Hf3TaSSe7 [Cm], sheet, 1 layer / PBE+D3(BJ) / calculated energy gap 0.00 eV
CuTi, thin (001)-oriented layer, ~12 Å thick, outermost Ti replaced by W / DFT-PBEsol / work function φ 4.58 eV
YNbO4 [P2/c] / PBE0@PBE / calculated largest energy gap near the Fermi level 6.148 eV / calculated energy gap between occupied and unoccupied states 6.148 eV [experiment: YNbO4 (C2/c): band gap 4.1 eV (powder, absorption edge and luminescence excitation)]
Ba2IrO8RhSr2 [Amm2] / DFT-PBEsol (remark: doubtful: the cell and its end members may not have kept one structure) / BaSrIrO4–BaSrRhO4 mixing energy (I4mm endmembers as reference) -6.282 meV atom⁻¹
In2AlPSb2 [Cm], (010) surface, 4.4 Å film / PET-OMAD-S (machine-learned potential) / surface energy per unit area 0.47 J/m2
MgS3Zn2 [R3m], In(Zn) center (site 3 of 4), substitution level 1/16 / DFT-PBE (remark: doubtful: the moment doesn't fit the electron count, so bands are partly filled on this k-mesh) / total spin moment per cell 0.736 Bohr magnetons / highest spin moment of any atom 0.130 Bohr magnetons
TaNb2CN2 [P3m1], W substituting for Nb (next to 6 N), 1 in 8 / DFT (r2SCAN) / density of states within about 0.4 eV of the Fermi energy 0.294 states/eV per atom
Ga3PSb2 [P3m1], neutral P-on-Ga antisite (site 1 of 6), 36-atom cell / DFT-PBE / calculated energy gap between occupied and unoccupied states 0.000 eV
O2Ti(010) [Pnma], 5.7 Å slab / hybrid DFT (HSE06) / E_vac − E_VBM 8.91 eV [experiment: O2Ti (phase not stated): ionisation energy 7.3 eV]
GeN4Si2(010) [P2_1/m], 4.4 Å slab / WC (remark: doubtful: it includes the strain energy of another functional's geometry) / surface energy per unit area 2.70 J/m2
HfNiGeSi [Pmn21], (100) surface, 3.9 Å film / DFT-PBEsol / work function φ 4.53 eV
C5NZr6 [P-31m] / DFT (r2SCAN) / calculated energy gap 0.00 eV